DFT results

compound	symmetry	method	result	observed
AuCuSb	#25	PW91	DOS within ~0.2 eV of E_F 0.363 states/eV per atom	-
SnSc2Te4	I-4m2	PET-OMAD-S (machine-learned potential)	minimum optical phonon frequency ω_min at the Γ point (imaginary modes negative) 26.15 1/cm	-
MgCu2O3	#99	rev-vdW-DF2	cell volume per atom 12.4 Å^3/atom	MgCu2O3 (Pmmn): volume 9.94 Å³/atom (diffraction)
EuTiO3	Pm-3m	r²SCAN+rVV10	maximum atom-resolved spin moment 6.446 μB	-